{"compound": "Pd5Te6", "space_group": "C2/m", "method": "r2SCAN meta-GGA", "bulk modulus [GPa]": 60}
{"compound": "Cu5O2(SeO3)2Cl2", "space_group": "P21/c", "method": "r2SCAN+U", "field gradient Vzz (Se) [×10²¹ V/m²]": -37.4, "field gradient's asymmetry (Se)": 0.06, "field gradient Vzz (Cl) [×10²¹ V/m²]": 8.64, "field gradient's asymmetry (Cl)": 0.85, "quadrupole coupling size (Cl) [MHz]": 17.1, "highest NQR line (Cl) [MHz]": 9.51}
{"compound": "Ti4Nb2C3P3", "space_group": "C2/c", "method": "r2SCAN meta-GGA", "mean Bader basin volume (Ti) [Å³]": 8.7, "mean Bader basin volume (Nb) [Å³]": 12.0, "mean Bader basin volume (C) [Å³]": 13.0, "mean Bader basin volume (P) [Å³]": 19.1}
{"compound": "AuSbS2", "space_group": "P-1", "method": "r2SCAN+rVV10", "hydrostatic bulk modulus [GPa]": 17.2}
{"compound": "C16H23NO8", "space_group": "P1", "method": "r2SCAN+rVV10", "volume [Å³ per atom]": 8.4, "experimental value": "volume = 9.02 Å³/atom (100 K, diffraction)"}
{"compound": "CaPtGa3", "space_group": "I4mm", "method": "r2SCAN meta-GGA", "states at the Fermi level [per eV per atom]": 0.37}
{"compound": "BaAuBi", "space_group": "I41md", "method": "r2SCAN+rVV10", "electrons per atom (filled shells, Bi 6p)": 4.3, "band centre from the Fermi level (filled shells, Bi 6p) [eV]": -2.44}
{"compound": "La8IrIn3", "space_group": "P63mc", "method": "r2SCAN meta-GGA", "bulk modulus [GPa]": 40}
{"compound": "Ag3NbI2F6", "space_group": "C2/m", "method": "r2SCAN meta-GGA", "volume [Å³ per atom]": 21.1}
{"compound": "NiSiTe", "space_group": "Pca21", "method": "r2SCAN meta-GGA", "bulk modulus [GPa]": 105}
{"compound": "Pd4AgAu4", "space_group": "I4/mmm", "method": "r2SCAN meta-GGA", "shear modulus [GPa]": 40.2, "Young's modulus [GPa]": 111, "Poisson ratio": 0.39, "density [g/cm³]": 15, "hydrostatic bulk modulus [GPa]": 162, "universal anisotropy index": 1.4}
{"compound": "V4Mn5Si", "space_group": "P4/mmm", "method": "r2SCAN meta-GGA", "interband ε2 (0.5 eV)": 49, "interband ε2 (0.75 eV)": 30, "interband ε2 (1 eV)": 27, "interband ε2 (1.25 eV)": 26, "interband ε2 (1.5 eV)": 23, "interband ε2 (2 eV)": 20}
{"compound": "Zr5ZnSb9", "space_group": "P4/n", "method": "r2SCAN meta-GGA", "states at the Fermi level [per eV per atom]": 0.30}
{"compound": "CaAl4Si2O11", "space_group": "Cc", "method": "r2SCAN with spin–orbit coupling", "valence spin splitting [meV]": 0.00, "conduction spin splitting [meV]": 0.00}
{"compound": "PtSi64", "space_group": "P-43m", "method": "r2SCAN meta-GGA", "energy above hull [meV/atom]": 43, "cohesive energy [eV/atom]": 4.66, "density [g/cm³]": 2.55, "formation energy with spin-orbit coupling [eV/atom]": 0.023, "cohesive energy with spin-orbit coupling [eV/atom]": 4.63}
{"compound": "Hf2TiNbC4", "space_group": "P2/m", "method": "r2SCAN meta-GGA", "elastic constant (C11) [GPa]": 533, "elastic constant (C12) [GPa]": 127, "elastic constant (C13) [GPa]": 134, "elastic constant (C22) [GPa]": 538, "elastic constant (C23) [GPa]": 135, "elastic constant (C33) [GPa]": 533}
{"compound": "Tl3PmY2S6", "space_group": "C2/m", "method": "r2SCAN+rVV10", "hole mass (normal to the ab plane) [m_e]": 0.21, "hole mass (along a) [m_e]": 0.57, "hole mass (along b) [m_e]": 0.57}
{"compound": "Y2Ir4AlGe3", "space_group": "P-4m2", "method": "r2SCAN meta-GGA", "states at Fermi level with spin-orbit coupling [per eV per atom]": 0.53}
{"compound": "Ta3V8Al", "space_group": "R3m", "method": "r2SCAN meta-GGA", "absorption of a small sphere in water (400 to 700 nm) [μm²/μm³]": 10, "absorption of a small sphere in water (700 to 1350 nm) [μm²/μm³]": 4.1}
{"compound": "CuNiPt2O6", "space_group": "Cmmm", "method": "r2SCAN+U", "remark": "elastically unstable", "elastic constant (C44) [GPa]": -21.2, "elastic constant (C55) [GPa]": 58.7, "elastic constant (C66) [GPa]": 119}
{"compound": "Ba2CoAgN", "space_group": "P4/mmm", "method": "r2SCAN meta-GGA", "elastic constant (C11) [GPa]": 96.1, "elastic constant (C12) [GPa]": 25.8, "elastic constant (C13) [GPa]": 17.9, "elastic constant (C33) [GPa]": 194, "elastic constant (C44) [GPa]": 18.6, "elastic constant (C66) [GPa]": 15.6}
{"compound": "CaCuAg2Al2", "space_group": "Cmmm", "method": "r2SCAN meta-GGA", "reflectance (450 nm) [%]": 53, "reflectance (550 nm) [%]": 57, "reflectance (633 nm) [%]": 59, "reflectance (650 nm) [%]": 61}
{"compound": "BiRh2Te3", "space_group": "P-3m1", "method": "r2SCAN+rVV10", "colour CIELAB (L*)": 79, "colour CIELAB (a*)": -1, "colour CIELAB (b*)": 0.00, "colour CIELAB (C*)": 1}
{"compound": "NiRh4CuAl2", "space_group": "P4/mmm", "method": "r2SCAN meta-GGA", "bulk modulus [GPa]": 217}